First-principles data

| Compound | Symmetry | System | Functional | Remark | Result | lab value |
|---|---|---|---|---|---|---|
| ZrTiN | Cmmm | +1% uniaxial strain along [010] | PBE | - | volume per atom 14.3 A^3/atom | - |
| Bi6TeSe5 | P3m1 | -1.5% biaxial strain in the (0001) plane | PBE+D3(BJ) | - | lattice parameter a 4.194 Å; c lattice constant 23.20 Å; crystal density 8.346 g/cc; average distance from each atom to its closest neighbor 2.942 Å; minimum first-shell distance around Bi 2.864 Å; distance from Bi to its farthest first-shell neighbor 3.408 Å | - |
| ordered Ge₁.₅Si₁.₅N₄ | P6̄ | +1.5% biaxial strain in the (0001) plane | GLLB-SC | doubtful | hole eff. mass (directional harmonic avg.) 3.599 m_0 | - |
| Ag1 S2 Sc1 | R3m | - | PBE | - | hole eff. mass (directional harmonic avg.) 0.445 m_0 | - |
| Nb1 O8 Ti3 | C2/m | - | r2SCAN | - | minimum first-shell distance around Nb 1.993 Å; distance from Nb to its farthest first-shell neighbor 2.005 Å | - |
| B4 Ce1 Co6 Y1 | P6/mmm | - | r2SCAN | - | DOS near EF (about ±0.4 eV) 0.506 states/eV per atom | - |
| tungsten sulfoselenide | P6̄m2 | - | PBE+D3(BJ) | - | volume per atom 18.6 A^3/atom | - |
| tungsten carbide | P6₃mc | - | PBE | - | volume per atom 12.7 A^3/atom | WC (P-6m2): volume = 10.32 Å³/atom (diffraction) |
| B1 Be2 F2 O3 Rb1 | R32 | -3% uniaxial strain along [0001] | PET-OMAD-S (machine-learned potential) | - | volume per atom 12.3 A^3/atom | unstrained B1 Be2 F2 O3 Rb1 (R32): volume = 12.53 Å³/atom (293 K, diffraction) |
| Ca1 Cd1 Mg2 Se4 | Cm | +3% biaxial strain in the (001) plane | PBEsol | - | volume per atom 29.1 A^3/atom | - |
| Ca3Ga2O5Cl2 | I4/mmm | +2% uniaxial strain along [110] | PBE+D3(BJ) | - | mean transverse normal strain -0.571 % | - |
| ordered Cd₀.₅Zn₀.₅O | R3m | +1% biaxial strain in the (0001) plane | PBEsol | - | elastic strain energy 1.240 meV/atom; half-trace of the in-plane stress tensor (compression negative) 1.558 GPa | - |
| Br1 Cl1 Pd1 | Cc | - | HSE06@PBE | - | computed smallest direct gap 2.423 eV | - |
| ordered Hf₀.₇₅Zr₀.₂₅O₂ | I4̄2m | - | HSE06@PBE | - | computed bandgap energy 6.36 eV | - |
| Al1 N2 Sb1 | Cm | - | MS2 | doubtful: it includes the strain energy of another functional's geometry | E_f -0.42 eV/atom | - |
| indium oxybromide | Fddd | - | SevenNet-0+D3(BJ) (machine-learned potential) | - | volume per atom 17.9 A^3/atom | - |